In the lab, TiNiSi (Pnma) shows a = 6.139 Å (powder, Guinier X-ray diffraction, on the paper's own axes). When orthorhombic TiNiSi (Pnma) (axes b < a < c) is calculated with r2SCAN meta-GGA, the unit-cell parameter a is 6.127 Å, the b is 3.642 Å and the lattice constant c is 6.966 Å. We ran r2SCAN+rVV10 on wurtzite GaN with Mg on 16.7% of the cation sites and Hf on 16.7% of the cation sites ((0001) film at +2% biaxial strain, one quasi-random Ga32Mg8Hf8N48 cell) (remark: not checked against measurements) and found that its a lattice parameter is 3.344 Å and its c is 5.111 Å. When wurtzite-type Al0.67Sc0.33N doped with titanium on 8.33% of the cation sites and carbon on 8.33% of the anion sites (stress-free, Al28Sc16Ti4C4N44 SQS supercell, one configuration) is calculated with HSE06 hybrid DFT (remark: not checked against measurements), the a lattice parameter is 3.307 Å and the c is 4.939 Å. When zb-AlN:Nd with Nd on 16.7% of cation sites (stress-free, Al40Nd8N48 SQS supercell, one configuration) is calculated with r2SCAN+rVV10 (remark: not checked against measurements), the a lattice parameter is 4.540 Å. We ran r2SCAN meta-GGA on zb-Al0.75Sc0.25N:Ga with Ga on 33.3% of cation sites (stress-free, Al20Ga16Sc12N48 SQS supercell, one configuration) and found that its a lattice parameter is 4.539 Å. When anatase TiO2 co-doped with 1 B on Ti and 1 F on O sites per 8 formula units (most stable arrangement identified, P1 cell fully relaxed at 0 GPa, ideal anatase axis convention with a ≤ b) is calculated with DFT-LDA (remark: not checked against measurements), the unit cell parameter a is 3.743 Å, the b is 3.757 Å, the lattice constant c is 9.357 Å, the cell volume per formula unit is 32.87 Å3 and the maximum angular distortion of the unit cell from 90° is 1.6 °. We ran r2SCAN+rVV10 on a rutile TiO2 supercell (12 formula units) containing 1 oxygen vacancy and 2 Dy substituting for Ti (lowest-energy configuration in the search, zero-stress geometry, symmetry P1, a ≤ b along the parent rutile axes) (remark: not checked against measurements; the rutile cell is partly reconstructed; the rutile cell can't hold a distortion that may lower it) and found that its unit cell parameter a is 4.670 Å, its b is 4.681 Å, its lattice constant c is 3.086 Å, its cell volume per formula unit is 33.64 Å3 and its maximum angular distortion of the unit cell from 90° is 4.3 °. When wurtzite-type GaN with magnesium substituted on 4.17% and zirconium on 4.17% of the cation sites (stress-free, Ga44Mg2Zr2N48 SQS supercell, one configuration) is calculated with HSE06 hybrid DFT (remark: not checked against measurements), the a lattice parameter is 3.210 Å and the c is 5.192 Å. We ran DFT (PBEsol) on wurtzite-structure AlN with 33.3% of its cation sites occupied by Gd ((0001) epitaxial film, -3% biaxial strain, alloy modeled by one Al32Gd16N48 SQS) (remark: not checked against measurements) and found that its a lattice parameter is 3.254 Å and its c is 5.383 Å. We ran r2SCAN+rVV10 on zinc blende AlN with Sc on 12.5% of the cation sites (stress-free, one quasi-random Al42Sc6N48 cell) and found that its a lattice parameter is 4.428 Å. We ran DFT-LDA on GaN in the flat-layer P6_3/mmc-type hexagonal structure (planarity imposed), 33.3% of cation sites occupied by Sc (wz (0001) in-plane lattice, ε∥ = -3%, 1 SQS, Ga32Sc16N48) (remark: not checked against measurements) and found that its a lattice parameter is 3.172 Å and its c is 5.584 Å. When rock salt GaN with Sc on 8.33% of the cation sites (stress-free, one quasi-random Ga44Sc4N48 cell) is calculated with r2SCAN+rVV10, the a lattice parameter is 4.237 Å. When Pca2₁ HfO2 with 3.12% Ca on cation sites, compensated by vacancies on 1.56% of O sites ((111) epitaxial film, +3% biaxial strain, alloy modeled by one Hf31CaO63 SQS) is calculated with DFT (PBEsol) (remark: not checked against measurements), the a lattice parameter is 5.299 Å, the lattice parameter b is 5.086 Å and the c is 5.105 Å. We ran r2SCAN+rVV10 on rutile TiO2 with 1 Ge for Ti in 8 formula units ((110) film at 0% biaxial strain, space group C2/m, the ideal rutile cell's axes a ≤ b) (remark: not checked against measurements; for one orientation of the dopants) and found that its unit cell parameter a is 4.564 Å, its b is 4.564 Å, its lattice constant c is 2.945 Å, its cell volume per formula unit is 30.67 Å3 and its maximum angular distortion of the unit cell from 90° is 0.2 °. We ran r2SCAN meta-GGA on layered hexagonal (held flat) Ga0.75Sc0.25N with compensating vacancies on 4.17% of the cation sites and compensating vacancies on 4.17% of the N sites (stress-free, Ga34Sc12N46 SQS supercell, one configuration) and found that its a lattice parameter is 3.409 Å and its c is 4.578 Å. When wurtzite AlN doped with 25% B on the cation sites, with the dopants aligned in continuous columns along the c axis (Al36B12N48 supercell, zero stress) is calculated with r2SCAN meta-GGA (remark: not checked against measurements), the a lattice parameter is 2.982 Å and the c is 4.765 Å.